Within vdW-DF2, C8H7BrO2Ru (P-1) (6 GPa) is found to have a cell volume per atom of 9.9 Å³/atom. Experiment gives C8H7BrO2Ru (P-1) at ambient pressure a volume of 12.71 Å³/atom (298 K, diffraction).
LaIn3 (Pm-3m) was studied in r²SCAN, where its cell volume per atom equals 27.2 Å³/atom.
Within GGA-PBEsol, Co4Ir (C2/m) (-2.4% strain applied along the [100] axis) is found to have a cell volume per atom of 11.0 Å³/atom.
Within GGA-PBEsol, PtCo3Ni3Mn (P4mm) is found to have a cell volume per atom of 11.3 Å³/atom.
Within GGA-PBEsol, Mg2Cd2ZnS5 (P1) (P1 order with 50% unlike pairs) is found to have a cell volume per atom of 22.7 Å³/atom.
CH3SnNO (Pnma) was studied in r²SCAN+rVV10, where its cell volume per atom equals 13.4 Å³/atom.
Ni3CoSiGe (P3m1) was studied in MACE-MPA-0 (machine-learned potential), where its cell volume per atom equals 11.3 Å³/atom.
C2H6Mg (P2_1/c) was studied in rVV10, where its cell volume per atom equals 8.9 Å³/atom.